Sr3Au6Zn3AlGa2 (No. 22), -1.5% biaxial strain in the (010) plane by PET-OMAD-S (machine-learned potential) → atomic volume 21 Å3/atom
CdSnGe2P3As (No. 1) by r²SCAN+rVV10 → electronic density of states near the Fermi level (within about 0.2 eV) 0.097 states/eV per atom
Gd2MoO2 (No. 139), +2% uniaxial strain along [001], other dimensions held by r²SCAN-L → electronic density of states near the Fermi level (within about 0.2 eV) 0.471 states/eV per atom, near-EF spin polarization -66.42 %, highest spin moment of any atom 6.754 μ_B
Hf2Nb2Si3 (C2/m) by PET-MAD-S 1.6 (machine-learned potential) → minimum optical phonon frequency ω_min at the Γ point (imaginary modes negative) 103.4 cm^-1
Cu3In2Bi (No. 38), at 2.5 GPa by PET-MAD-S 1.6 (machine-learned potential) → atomic volume 19 Å3/atom
Y3SbO6 (No. 148) by MACE-MPA-0 (machine-learned potential) → G_VRH 48.96 GPa, Hill Young's modulus EH 129.8 GPa, elastic stiffness constant C11 198.0 GPa, elastic stiffness constant C12 85.67 GPa, elastic stiffness constant C13 96.60 GPa, elastic stiffness constant C33 166.4 GPa
FeRh2In (P4/mmm), P4/mmm order with 67% unlike pairs by PBEsol+DMFT → largest persistent d-electron local moment in the paramagnet 2.934 μ_B, largest unscreened (instantaneous) d-shell local moment 3.064 μ_B
NiAs-type titanium monoantimonide by HSE06 → atomic volume 22 Å3/atom; vs lab value: volume 22.91 Å³/atom (diffraction)
MgTiO3 (magnesium titanium trioxide) (No. 99) by GW (G₀W₀@PBE) → calculated min. direct gap 5.083 eV; vs lab value: MgTiO3 (geikielite, R-3): band gap 3.7 eV
SrW2O6 (P-31m) by r²SCAN → formation enthalpy -2.4 eV atom⁻¹
tetragonal barium metatitanate, +2.4% uniaxial strain along [110], other dimensions held by LDA → ΔE vs. the undeformed cell 7.442 meV atom⁻¹, uniaxial stress (tension positive) 8.036 GPa
ScSeO (No. 2) by r²SCAN → ρ 4.450 g cm⁻³, mean nearest-neighbor separation 2.203 Å, a-axis lattice constant 3.536 Å, b 4.895 Å, lattice constant c 6.553 Å, avg. NN distance at the O site (4 neighbors) 2.216 Å
Hf3MnPd12 (No. 123), +3% shear strain between [001] and [110] by HSE06 → electronic density of states near the Fermi level (within about 0.4 eV) 0.188 states/eV per atom, near-EF spin polarization 1.64 %, ΔE vs. the undeformed cell 4.531 meV atom⁻¹, σ_shear 3.072 GPa
FeCoZn (P63/mmc) by GGA-PBEsol → magnetic moment 1.1 μ_B/atom
Hf2Ge2TiO10 (R3m) by CHGNet 0.3.0 (machine-learned potential) → minimum optical phonon frequency ω_min at the Γ point (imaginary modes negative) -114.2 cm^-1
PN2Cl5 (No. 1), at 1.5 GPa by HSE06+D3 → maximum first-shell bond length around nitrogen 1.102 Å, volume strain εV -17.95 %
B11 TiAu (P4/nmm), -1% biaxial strain in the (001) plane by rSCAN → atomic volume 17 Å3/atom; vs lab value: unstrained TiAu (Pm-3m): volume 17.23 Å³/atom (diffraction)
W6CoPtNi4 (Amm2), -1.5% biaxial strain in the (100) plane by r²SCAN → maximum first-shell bond length around platinum 2.755 Å, strain perpendicular to the (100) plane 0.883 %
Co6N (P-31m), spins ferromagnetic by LDA → magnetic moment 1.2 μ_B/atom
TaNb2WS8 (No. 44) by GFN1-xTB (tight binding) (remark: doubtful: it relaxed to a cell whose proportions differ from the given one's by over 8%) → atomic volume 16 Å3/atom
Ca3Hg3As2Sb (P-62m) by GGA-PBEsol (remark: doubtful) → electronic density of states near the Fermi level (within about 0.2 eV) 0.296 states/eV per atom
Zr2TiGe (No. 63) by GGA-PBEsol → atomic volume 18 Å3/atom
Hf2Ti2NbN5 (R-3m) by PET-MAD-S 1.6 (machine-learned potential) → G_VRH 131.1 GPa, Hill Young's modulus EH 330.9 GPa, elastic stiffness constant C11 386.6 GPa, elastic stiffness constant C12 123.6 GPa, elastic stiffness constant C13 174.5 GPa, elastic stiffness constant C33 367.8 GPa
H8Mn3P2O12 (No. 14) by GGA-PBEsol (remark: not the ground state) → bulk elastic modulus 65 GPa